{"formula": "cubic LiAg3I4", "sg": "No. 215", "xc": "HSE03", "calculated largest energy gap near the Fermi level [eV]": 2.863, "calculated E_gap (HOMO-LUMO) [eV]": 2.863}
{"formula": "monoclinic LiAg2", "sg": "No. 10", "xc": "MACE-MPA-0 (machine-learned potential)", "mean atomic volume [Å³ per atom]": 17.0}
{"formula": "monoclinic magnesium metagermanate", "sg": "No. 12", "lab value": "MgGeO3 (ilmenite, R-3): density = 4.97 g/cm³", "xc": "DFT-PBE", "a-axis lattice constant [angstrom]": 12.88, "unit cell dimension b [angstrom]": 3.067, "c-axis lattice parameter [angstrom]": 5.845, "density ρ [g/cm3]": 4.257, "mean distance to the closest neighbouring atom [angstrom]": 1.820, "conventional unit cell angle β [°]": 101.6}
{"formula": "trigonal CoNi2", "sg": "No. 164", "case": "(0001) surface plane, 12.0 Å thick", "xc": "DFT (LDA)", "remark": "doubtful: it includes the strain energy of another functional's geometry", "specific surface energy [J/m^2]": 2.44}
{"formula": "monoclinic sodium rhenate(VII)", "sg": "No. 15", "case": "neutral V_{Na} center, supercell size: 24 atoms, reference: pure elements", "xc": "DFT-r2SCAN", "formation enthalpy [eV]": 6.28}
{"formula": "beta-trigermanium tetranitride", "sg": "No. 176", "case": "(0001) surface plane, 6.2 Å thick", "xc": "DFT (LDA)", "EA [eV]": 5.35}
{"formula": "Bi3SbSe2Te4", "case": "neutral V_{Te} center (next to 1 Bi and 2 Sb) in a sheet, supercell size: 20 atoms, reference: pure elements", "xc": "SevenNet-0+D3(BJ) (machine-learned potential)", "formation enthalpy [eV]": 1.01}
{"formula": "NiAs-type PtSn", "case": "(10-10) surface plane, 10.7 Å thick", "xc": "optB88-vdW", "electronic density of states near the Fermi level (within about 0.2 eV) [states/eV per atom]": 0.412}
{"formula": "B1 yttrium(III) nitride", "lab value": "volume = 14.50 Å³/atom (diffraction)", "xc": "MACE-MPA-0 (machine-learned potential)", "mean atomic volume [Å³ per atom]": 14.8}
{"formula": "rock-salt caesium fluoride", "case": "(110) surface plane, 4.3 Å thick", "xc": "PBE+D3", "specific surface energy [J/m^2]": 0.37}
{"formula": "tetragonal TiNbN2", "sg": "No. 141", "case": "(001) surface plane, 8.7 Å thick", "xc": "PET-OMAD-S (machine-learned potential)", "specific surface energy [J/m^2]": 1.09}
{"formula": "TaMo", "sg": "Cmmm", "case": "(010) surface, 14.0 Å film", "xc": "DFT-PBEsol", "remark": "doubtful: it includes the strain energy of another functional's geometry", "specific surface energy [J/m^2]": 2.80}
{"formula": "cubic ordered CaZr0.5Ti0.5O3", "sg": "No. 225", "xc": "DFT-PBEsol", "effective mass of electrons [m_0]": 0.56}
{"formula": "YSc2N3", "sg": "P2/m", "xc": "DFT-PBEsol", "a-axis lattice constant [angstrom]": 5.643, "unit cell dimension b [angstrom]": 3.260, "c-axis lattice parameter [angstrom]": 7.979, "conventional unit cell angle β [°]": 90.08}
{"formula": "rhombohedral TiNbC2", "sg": "No. 166", "xc": "DFT-PBEsol", "mean atomic volume [Å³ per atom]": 10.5}
{"formula": "Hf3VSe8", "case": "As_{Se} center (next to 3 Hf) in a sheet, 12.5% As substitution", "xc": "DFT-PBE", "remark": "doubtful: the cell isn't fully relaxed", "work function [eV]": 5.66}
{"formula": "monoclinic NaOH", "sg": "P21/m", "case": "neutral O vacancy, 24-atom cell", "xc": "DFT-PBEsol", "mean radial shift ⟨Δr⟩ of the defect's first neighbours (negative if inward) [angstrom]": -0.769, "max. displacement of host atoms [angstrom]": 0.769}
{"formula": "D023 HfAl3", "sg": "I4/mmm", "case": "(100) surface, 4.0 Å film", "xc": "r2SCAN+rVV10", "work function [eV]": 4.06}
{"formula": "CsRb3H4", "sg": "Pm-3m", "case": "Ba substituting for Cs, 1 in 4", "xc": "DFT-PBEsol", "substitutional energy [eV]": -0.15}
{"formula": "As15Te", "sg": "P1", "case": "middle pair", "xc": "LAK", "remark": "doubtful: it includes the strain energy of another functional's geometry", "pairwise interaction energy ΔE_int (positive = repulsive) [eV]": -0.104}
{"formula": "Sn2GeSi", "sg": "R3m", "case": "(11-20) surface, 6.5 Å film, hydrogen-capped", "xc": "DFT-PBE", "surface formation energy with respect to the bulk and H2 molecules [J/m^2]": 0.338}
{"formula": "monoclinic ordered W0.6Mo0.4Si2", "sg": "No. 12", "case": "(001) surface plane, 14.8 Å thick", "xc": "LDA (VWN)", "electronic density of states near the Fermi level (within about 0.2 eV) [states/eV per atom]": 0.380}
{"formula": "disodium telluride", "case": "(110) surface slab, ≈8 Å thick, Na → K substitution at the outermost Na sites", "xc": "PBE+D3(BJ)", "calculated bandgap [eV]": 1.78}
{"formula": "rhombohedral ordered Hg0.5Zn0.5S", "sg": "No. 160", "case": "neutral V_{Hg} center (site 1 of 2), supercell size: 32 atoms, reference: pure elements", "xc": "DFT-PBE", "remark": "doubtful", "formation enthalpy [eV]": 1.92}
{"formula": "Si3C2Ge", "sg": "Pmm2", "case": "neutral C vacancy (site 1 of 3), 24-atom cell", "xc": "WC", "electronic density of states near the Fermi level (within about 0.4 eV) [states/eV per atom]": 0.177}
{"formula": "tetragonal PtPdSi", "sg": "No. 119", "xc": "DFT-PBEsol", "electronic density of states near the Fermi level (within about 0.4 eV) [states/eV per atom]": 0.402}
{"formula": "monoclinic ordered Hf0.5Ti0.5SSe", "sg": "No. 6", "case": "nanosheet, 1 ML", "xc": "DFT (LDA)", "remark": "doubtful: it includes the strain energy of another functional's geometry", "formation energy from the elements [eV atom⁻¹]": -1.34}
{"formula": "orthorhombic Mg2Cu2SnSb", "sg": "No. 31", "xc": "r2SCAN+D3(BJ)", "electronic density of states near the Fermi level (within about 0.4 eV) [states/eV per atom]": 0.248}
{"formula": "Na2PtC2", "sg": "P-3m1", "case": "neutral C vacancy, 30-atom cell", "xc": "r2SCAN+rVV10", "M_tot per cell [Bohr magnetons]": 2, "maximum atom-resolved spin moment [Bohr magnetons]": 0.680}
{"formula": "monoclinic HfSSe", "sg": "No. 12", "xc": "HSE06@PBE", "calculated lowest direct band-gap energy E_dir [eV]": 1.628}
{"formula": "tetragonal LaAuSb2", "sg": "No. 129", "case": "(100) surface plane, 8.8 Å thick", "xc": "DFT (LDA)", "work function [eV]": 3.94}
{"formula": "orthorhombic FeNiB", "sg": "No. 69", "case": "(110) surface plane, 7.1 Å thick", "xc": "DFT (LDA)", "total magnetic moment per atom [μB per atom]": 0.63}